First-principles data

r2SCAN+rVV10 predicts that 12R-Cs2NaCrF6 has a volume of 16.5 Å³ per atom. When Cs2NaCrF6 (R-3m) is measured, the volume is 17.06 Å³/atom (diffraction).
DFT (r2SCAN) gives monoclinic rubidium niobium fluoride Rb2Nb3F9 in C2/m an electronic permittivity by r2SCAN of 2.63.
DFT (r2SCAN) predicts that CaRhGe3 in I4mm has a volume of 19.3 Å³ per atom.
r2SCAN+rVV10 predicts that orthorhombic calcium tin sulfide Ca2SnS4 in Pnma has a density of 2.94 g/cm³, an energy above competing phases of 22 meV/atom and a cohesive energy of 4.51 eV/atom. Experiment gives it a density of 2.9256 g/cm³ (orthorhombic, calculated from X-ray cell).
DFT (PBEsol) gives tetragonal ditungsten boride in I4/mcm a shear modulus of 168 GPa and a Young's modulus of 434 GPa.
DFT (r2SCAN) gives the (100) surface of BaGe2P2 in P42mc a surface energy of 0.69 J/m².
the study of adsorption in HSE06 (starting from r2SCAN's structures) gives the (-111) surface of CoNi7Si8 in P-1 an adsorption energy of H by HSE06 of -0.52 eV, an adsorption energy of CO by HSE06 of -1.435 eV and an adsorption energy of H less that of CO by HSE06 of 0.91 eV.
DFT (r2SCAN) predicts that a (010) slab of orthorhombic intermetallic Ac2Ir3Sn5 in Ibam has an adsorption energy of whole H2O in r2SCAN of -0.76 eV.
DFT (PBEsol) gives tetragonal lanthanum cobalt antimonide LaCoSb2 in P4/nmm (compare: mixture) a volume in PBEsol of 23.46 Å³ per atom, a formation energy in PBEsol of -0.690 eV per atom and a largest moment on an atom in PBEsol of 0.86 μB.
r2SCAN+rVV10 predicts that AuIn15As16 in I-43m has a net moment of 0.00 μB per atom.
r2SCAN+rVV10 gives a (331) slab of cubic In8As7P in F-43m a surface energy of 0.87 J/m².
the single-layer tool (HSE06, on r2SCAN+D4's structure) predicts that tetradymite-type Sb2Te2Se in R-3m has a band gap of a free layer in HSE06 of 1.02 eV.
hybrid DFT (HSE06) predicts that orthorhombic Ge2Te2S in Fdd2 has a calculated band gap of 2.19 eV.
hybrid DFT (HSE06) predicts that Rb2CdSiTe4 in I-42m has a calculated band gap of 1.87 eV.
r2SCAN+rVV10 predicts that the (101) surface of BaNd2S4 in Pnma has a surface energy of 0.80 J/m².
r2SCAN+rVV10 gives a (21-30) slab of hexagonal intermetallic Nd5GaBi3 in P63/mcm a work function of 3.52 eV.
DFT (r2SCAN) gives ZrTi7V16O56 in R-3 a shear modulus of 37 GPa and a Young's modulus of 70 GPa.
r2SCAN+rVV10 gives a (11-1) slab of monoclinic scandium tantalum oxide ScTa2O6 in P21/c a surface energy of 1.01 J/m².
G0W0@r2SCAN (with r2SCAN's spin-orbit coupling added) gives Mg4CdTe5 in I-4 a calculated least direct gap by G0W0 with spin-orbit coupling of 3.37 eV and a calculated excess of the least direct gap over the band gap by G0W0 with spin-orbit coupling of 0.00 eV.
DFT (r2SCAN) gives the (021) surface of Ba7In3O2 in Cmmm a surface energy of 0.50 J/m².
r2SCAN+rVV10 gives tetragonal mercury zinc selenide Hg3ZnSe4 in I-42m a volume of 27.2 Å³ per atom.
r2SCAN+rVV10 predicts that monoclinic gadolinium tantalum oxide GdTa3O9 in P21/m has a density of 8.68 g/cm³, an energy above competing phases of 0 meV/atom and a cohesive energy of 7.57 eV/atom.
r2SCAN+rVV10 gives β-arsenic tritelluride in R-3m an energy of the cheapest swap of two unlike atoms of 0.55 eV.
r2SCAN+rVV10 gives the (110) surface of YbAu2In in Fm-3m a surface energy of 1.10 J/m².
DFT (r2SCAN) predicts that a (100) slab of sodium niobate (phase Q) has a surface energy of 0.85 J/m².
DFT (r2SCAN) predicts that a (001) slab of tetragonal thulium iron boride TmFe2B2 in I4/mmm has a surface energy of 2.37 J/m².
DFT (r2SCAN) gives tetragonal lanthanum iridium selenide La5IrSe4 in I4/mmm a density of 7.06 g/cm³, an energy above competing phases of 24 meV/atom, a cohesive energy of 5.65 eV/atom and a states at Fermi level of 0.59 per eV per atom.
the study of a defect (r2SCAN, against HSE06's band edges, with one trapped carrier's self-interaction removed) predicts that Sb on Te's site in SrTe3O8 in P42/m has a defect's formation energy in mid-gap, under the growth that favours it of 0.46 eV.
the study of a defect (r2SCAN, along one configuration coordinate) gives magnesium replacing aluminum in tetragonal Al4C2SeS in I-4 a width of the defect's emission band at half its height, at 300 K of 0.34 eV and a defect's Huang-Rhys factor of 5.3.
r2SCAN+rVV10 predicts that orthorhombic silver antimonide AgSb in Pmma has a volume of 22.4 Å³ per atom.
r2SCANh gives cubic Sr16HfGe15O48 in Fm-3m an energy of formation of -2.53 eV per atom.
HSE06+D3 gives BiSc16In15S48 in P1 a calculated band gap of 2.60 eV.